Computed values

When TlHgInCl6 in P312, trigonal is calculated with PET-MAD-S 1.6 (machine-learned potential), the bulk modulus is 17 GPa.

When SnNbGe2 in Pmc21 is calculated with HSE06, the density of states within about 0.2 eV of the Fermi level is 0.197 states/eV per atom, the shear modulus (Hill average) is 55.16 GPa, the Young's modulus (Hill average) is 142.1 GPa, the Poisson's ratio (Hill average) is 0.288, the longitudinal speed of sound in a polycrystal is 4.920 km/s and the transverse speed of sound in a polycrystal is 2.685 km/s.

When K4H2O2BrCl in Pm is calculated with LC-ωPBE, the calculated smallest direct gap is 10.72 eV.

We ran HSE06 on YNi3Cu2 in P6/mmm, hexagonal ((0001) in-plane biaxial strain of -0.75%) and found that its volume is 13.7 Å³ per atom.

When NbAu5 in Cmmm, orthorhombic (-1.6% [001] uniaxial strain) is calculated with MACE-MPA-0 (machine-learned potential) (remark: doubtful: it relaxed to a cell whose proportions differ from the given one's by over 8%), the lowest optical phonon at the zone centre (negative if imaginary) is 57.52 cm⁻¹.

We ran r2SCAN+SOC on LiAgGa2S4 in I-4 and found that its calculated band gap is 2.52 eV.

When Hf2Pt2Se7Te in P3m1, trigonal (at a pressure of 8 GPa) is calculated with rVV10 (remark: without LO-TO splitting), the highest zone-center phonon frequency is 228 cm⁻¹.

When Mg2SbN in R-3m, rhombohedral is calculated with PBEsol, the formation energy is -0.61 eV per atom.

We ran r²SCAN on Ag3Cu in P4/mmm, tetragonal and found that its density of states within about 0.2 eV of the Fermi level is 0.258 states/eV per atom, its mean Fermi velocity is 12.05 10⁵ m/s, its Drude plasma energy (mean over directions) is 8.799 eV, its Drude plasma energy (in the basal plane) is 8.957 eV, its Drude plasma energy (along c) is 8.474 eV and its resistivity times mean free path, ρλ (mean over directions) is 8.579 10⁻¹⁶ Ω m².

When Ga3SbS3 in Cm, monoclinic is calculated with PBEsol, the volume is 24.8 Å³ per atom.

We ran HSE06 on YHfPtPd in F-43m and found that its density of states within about 0.2 eV of the Fermi level is 0.615 states/eV per atom, its mean Fermi velocity is 5.743 10⁵ m/s, its elastic constant C11 is 192.2 GPa, its elastic constant C12 is 106.6 GPa and its elastic constant C44 is -240.2 GPa.

When YbNi2Si2 in I4/mmm, tetragonal is calculated with HSE06, the volume is 15.0 Å³ per atom.

When MnCuAl2 in P4/mmm, tetragonal is calculated with PBEsol (remark: without LO-TO splitting), the highest zone-center phonon frequency is 375 cm⁻¹.

We ran PBEsol on SrCaAuAg in F-43m and found that its elastic Debye temperature is 179.3 K.

When Cs2TaOCl5 in I4mm is calculated with LDA, the mean electron effective mass is 1.56 electron masses.

When Hg3Se2Te in C2, monoclinic is calculated with evGW0@PBEsol, the calculated band gap is 0.88 eV.

We ran MACE-MPA-0 (machine-learned potential) on Li2InGaS4 in I-4, tetragonal and found that its shear modulus (Hill average) is 21.79 GPa, its Young's modulus (Hill average) is 55.56 GPa, its elastic constant C11 is 59.45 GPa, its elastic constant C12 is 27.22 GPa, its elastic constant C13 is 34.94 GPa and its elastic constant C33 is 58.23 GPa.

When Ta6MoRh in Cmmm, orthorhombic is calculated with LDA, the volume is 16.3 Å³ per atom.

We ran PBEsol on Co4P4Se3S in R3, rhombohedral (remark: doubtful) and found that its static dielectric constant is 29.9.

We ran r²SCAN on RbNaGe2H6 in Pm, monoclinic and found that its formation energy is -0.12 eV per atom.

We ran r2SCAN+D3(BJ) on monoclinic GaTe in C2/m, monoclinic and found that its lattice constant a is 17.62 Å, its lattice constant b is 4.085 Å, its lattice constant c is 10.55 Å, its density is 5.372 g/cm³, its mean distance to the nearest neighbour is 2.539 Å and its β of the conventional cell is 105.4 °. Experiment gives it a = 17.404, b = 4.077, c = 10.456 Å (on the paper's own axes) and a density of 5.44 g/cm³ (monoclinic).

We ran MACE-MPA-0 (machine-learned potential) on Ga5AlSb6 in R3, rhombohedral and found that its formation energy is -0.17 eV per atom.

When Ge3N2 in R-3m is calculated with OFR2, the calculated band gap is 0.00 eV.

When Co3Al in Fm-3m, cubic is calculated with r²SCAN, the volume is 11.3 Å³ per atom.